Calculated properties

| crystal | symmetry | method | result | observed |
|---|---|---|---|---|
| tetragonal CsMoF₄ | No. 123 | r²SCAN+U | largest atomic moment 1.70 μB; magnetisation 0.00 T; lead of parallel spins over the best other order -55 meV per magnetic atom | - |
| monoclinic Cu₅Mn₄F₁₈ | No. 5 | r2SCAN | largest atomic moment 4.09 μB; magnetisation 0.55 T; lead of parallel spins over the best other order -33 meV per magnetic atom | - |
| Ti6PtAuN2 | Fm-3m | r2SCAN | density 8.55 g/cm³; energy above competing phases 2 meV/atom; cohesive energy 5.92 eV/atom; states at Fermi level 0.78 per eV per atom | - |
| tetragonal iron(II) oxide (FeO) | No. 119 | r²SCAN+U | largest atomic moment 3.31 μB; magnetisation 0.00 T; lead of parallel spins over the best other order -126.6 meV per magnetic atom | FeO (Fm-3m): ordered moment = 4.03 μB (for Fe, for the composition Fe₀.₉₉O, at 8 K, by neutron diffraction, on a powder) |